Computed values

Within PBEsol, Zn2GeO4 [No. 122] is found to have a median optical transition energy E_med of 8.819 eV. The (10-10) surface plane of Ti3Ir2Ge3 [No. 189] (film 12.2 angstroms in thickness) was studied in LDA, where its WF equals 4.88 eV. Within PBEsol, Ti7VC2N6 [P1] is found to have a density of states within about 0.4 eV of the Fermi energy of 0.397 states/eV per atom. The (110) surface plane of Rb3CrH6 [No. 225] (film 6.2 angstroms in thickness) was studied in PBEsol, where its net magnetization equals 0.30 Bohr magnetons per atom. The (10-11) surface plane of D019 Fe3Ge (film 6.0 angstroms in thickness) was studied in WC, where its density of states within about 0.2 eV of the Fermi energy equals 1.050 states/eV per atom, its spin polarization near EF equals -19.23 % and its maximum local spin moment equals 2.321 μB. Within PBEsol, alpha-LaS2 [P21/c] is found to have a volume per atom of 22.2 Å³ per atom. As measured, LaS2 (Pnma) has a volume of 22.93 Å³/atom (diffraction). Neutral W_Zr in ZrWTi3C5 [No. 160] (calculated in a cell of 40 atoms) was studied in r2SCAN+SOC, where its density of states within about 0.4 eV of the Fermi energy equals 0.279 states/eV per atom. Cu substituting for Co in Co2NiAl5 [R-3m] (25% Cu) was studied in r2SCAN, where its density of states within about 0.4 eV of the Fermi energy equals 0.600 states/eV per atom, its spin polarization near EF equals -44.38 %, its net spin magnetic moment per cell equals 6.273 μB and its maximum local spin moment equals 1.782 μB. Cr_Fe in L21 FeCo2Ga (x_Cr = 25%) was studied in HISS, where its density of states within about 0.4 eV of the Fermi energy equals 0.338 states/eV per atom, its spin polarization near EF equals -19.15 %, its net spin magnetic moment per cell equals 27.65 μB and its maximum local spin moment equals 3.758 μB. Within HSE06, Na4TiO4 [No. 2] is found to have a computed widest DOS gap near the Fermi level EF of 4.962 eV and a computed energy separation between the highest filled and lowest empty states of 4.962 eV. The (100) surface plane of LaAuAgGe2 [No. 119] (film 8.7 angstroms in thickness) was studied in r2SCAN+SOC, where its WF equals 3.75 eV. Within r2SCAN, Lu5Sn3O [No. 69] is found to have a unit-cell parameter a of 11.29 Å, a lattice parameter b of 11.29 Å and a c-axis length of 13.47 Å.